Crystal & Symmetry & System & Theory & Remark & Result & measured \\
\hline
vanadium niobium tantalum carbide (VNb$_2$TaC$_4$) & R3m & +1.5% uniaxial deformation along [0001], cell otherwise fixed & DFT-PBE & - & average distance from each atom to its closest neighbor 2.202 angstrom; shortest V–neighbor distance in the first coordination shell 2.146 angstrom; maximum distance from V to its first-shell neighbors 2.166 angstrom & - \\
cobalt platinum palladium silicide (CoPt$_4$Pd$_3$Si$_8$) & Pm & +1.2% strain applied along the [100] axis & DFT-r2SCAN & - & volume 14.6 A^3/atom & - \\
titanium iron oxide (TiFeO$_3$) & Cmcm & - & DFT-PBEsol & - & average DOS within approximately ±0.2 eV of the Fermi level 0.449 states/eV per atom; spin polarization near E$_F$ -99.61 %; maximum spin magnetic moment on a single atom 3.616 Bohr magnetons & TiFeO3 (ilmenite, R-3): ordered moment 4 μB (for Fe) \\
TaVW$_2$ intermetallic & P2/m & - & PET-OMat-S (machine-learned potential) & - & ΔH$_f$ -0.05 eV/atom & - \\
ordered Ge$_{0.25}$Si$_{0.75}$ & P3m1 & -1% isotropic strain within the (10$\bar{1}$0) plane & DFT-HSE06 & - & calculated bandgap energy 0.83 eV & - \\
AuIn intermetallic & Cmmm & under 1.5 GPa pressure & DFT-PBE & - & unit-cell parameter a 5.323 angstrom; unit-cell parameter b 5.326 angstrom; unit cell dimension c 2.945 angstrom; ρ 12.40 g cm⁻³; average distance from each atom to its closest neighbor 2.945 angstrom; shortest Au–neighbor distance in the first coordination shell 2.945 angstrom & - \\
potassium tantalum niobium oxide (K$_2$TaNbO$_6$) & R3m & under biaxial strain of -2.25% in the (0001) plane, other dimensions fixed & DFT-HSE06 & doubtful: the cell may not be fully relaxed & calculated bandgap energy 3.33 eV & unstrained KTa0.5Nb0.5O3 (alloy): band gap 3.6 eV \\
tin platinum sulfide (SnPtS$_4$) & P2/m & - & DFT (LDA) & - & calculated lowest direct bandgap 1.106 eV & - \\
rhombohedral bismuth & - & - & PET-OMat-S (machine-learned potential) & - & Voigt–Reuss–Hill shear modulus 11.02 GPa; E$_{VRH}$ 29.18 GPa; C11 54.23 GPa; C12 21.13 GPa; C13 15.76 GPa; C33 39.32 GPa & shear modulus 12 GPa, Young's modulus 31.716 GPa (polycrystal), C11 63.5 GPa (301 K), C12 24.42 GPa (295 K, quoted from Pace et al.), C13 24.7 GPa (single crystal, 295 K), C33 38.1 GPa (single crystal, 300 K) \\
zinc sulfide (ZnS) & P6$_3$mc & +1.5% uniaxial deformation along [0001], cell otherwise fixed & DFT-PBEsol & - & average distance from each atom to its closest neighbor 2.329 angstrom; shortest Zn–neighbor distance in the first coordination shell 2.329 angstrom; maximum distance from Zn to its first-shell neighbors 2.343 angstrom & - \\
ordered Al$_{0.4}$Ga$_{0.6}$P & R3m & - & MACE-MPA-0 (machine-learned potential) & - & volume 20.8 A^3/atom & - \\
CaHgGeSb$_2$ & P$\bar{6}$m2 & -1.6% isotropic strain within the (0001) plane & PET-OMAD-S (machine-learned potential) & doubtful: it relaxed to a cell whose proportions differ from the given one's by over 8% & volume 29.3 A^3/atom & - \\
NaSn$_2$ intermetallic & I4/mmm & - & DFT-r2SCAN & doubtful & Fermi-surface average of v$_F$ 8.786 10⁵ m/s & - \\
Mg$_2$Zn$_2$SeTe$_3$ & Fmm2 & -1.5% uniaxial deformation along [100], cell otherwise fixed & DFT-PBEsol & - & strain energy 1.658 meV per atom; σ (uniaxial, tension positive) -1.123 GPa & - \\
TaInS2 & P-6m2 & - & DFT-PBE & - & unit-cell parameter a 3.328 angstrom; unit cell dimension c 8.973 angstrom; ρ 6.944 g cm⁻³; average distance from each atom to its closest neighbor 2.589 angstrom & - \\
LiAgFe2O4 & P2/m & - & PET-OMat-S (machine-learned potential) & without LO-TO splitting & highest Γ-point phonon frequency 638 1/cm & - \\
Na$_2$In$_2$O$_3$Se & Imm2 & - & DFT-PBE & doubtful: the gap is so narrow that the bands may be inverted & electron effective mass 0.10 m_0 & - \\
cesium thallium trichloride (CsTlCl$_3$) & Fm$\bar{3}$m & -1% isotropic strain within the (001) plane & DFT-r2SCAN & - & volume 34.2 A^3/atom & - \\
strontium hafnium tin oxide (Sr$_2$HfSnO$_6$) & I4/m & - & DFT-r2SCAN & - & calculated bandgap energy 4.62 eV & - \\
Lu2CoC4 & Ibam & - & DFT-PBE & - & ΔH$_f$ -0.30 eV/atom & - \\
strontium zinc silicide (SrZn$_2$Si$_2$) & P$\bar{3}$m1 & - & PET-OMat-S (machine-learned potential) & - & C11 73.41 GPa; C12 33.42 GPa; C13 40.37 GPa; C33 82.11 GPa; C44 -112.7 GPa & - \\
α-quartz-type carbon dioxide & - & - & DFT-PBEsol & - & unit-cell parameter a 4.028 angstrom; unit cell dimension c 4.593 angstrom; ρ 3.397 g cm⁻³; average distance from each atom to its closest neighbor 1.394 angstrom; shortest C–neighbor distance in the first coordination shell 1.394 angstrom; maximum distance from C to its first-shell neighbors 1.399 angstrom & CO2 (solid, Pa-3): density 1.594 g/cm³ (173 K) \\
hcp rhenium & P6$_3$/mmc & +1.6% uniaxial deformation along [1$\bar{1}$00], cell otherwise fixed & DFT (LDA) & - & average DOS within approximately ±0.2 eV of the Fermi level 0.850 states/eV per atom & - \\
boron nitride (BN) & P$\bar{6}$m2 & +1.5% isotropic strain within the (0001) plane & DFT (LDA) & doubtful & electron effective mass 0.80 m_0 & - \\
Li3AgBr4 & R-3m & - & DFT-PBEsol & - & volume 20.7 A^3/atom & - \\
magnesium yttrium niobium oxide (Mg$_2$YNbO$_6$) & Cc & - & PBE+U & doubtful & electron effective mass 4.45 m_0 & - \\
SnGe3Se2Te2 & Pm & -2% biaxial strain in the (001) plane & DFT-r2SCAN & - & calculated bandgap energy 0.00 eV & - \\
Hf$_4$C$_3$N & Pm$\bar{3}$m & - & DFT-PBE & - & average DOS within approximately ±0.2 eV of the Fermi level 0.169 states/eV per atom & - \\
Zn$_3$SSe$_2$ & I$\bar{4}$m2 & - & SevenNet-0 (machine-learned potential) & - & Voigt–Reuss–Hill shear modulus 24.52 GPa; E$_{VRH}$ 65.05 GPa; C11 102.1 GPa; C12 33.42 GPa; C13 52.46 GPa; C33 80.90 GPa & - \\
Pb11Bi & Pmm2 & -0.8% uniaxial strain along [001] & DFT-PBEsol & doubtful: the k-mesh, or the interpolation on it, may be too coarse & mean transverse strain ε$_{trans}$ 0.210 % & - \\
HgZn$_3$S$_2$Se$_2$ & P3m1 & - & PBE+D4 & - & ΔH$_f$ -0.63 eV/atom & - \\
TaNbC2 & P-6 & -2.4% biaxial strain in the (0001) plane & DFT-PBE & - & average DOS within approximately ±0.4 eV of the Fermi level 0.482 states/eV per atom & - \\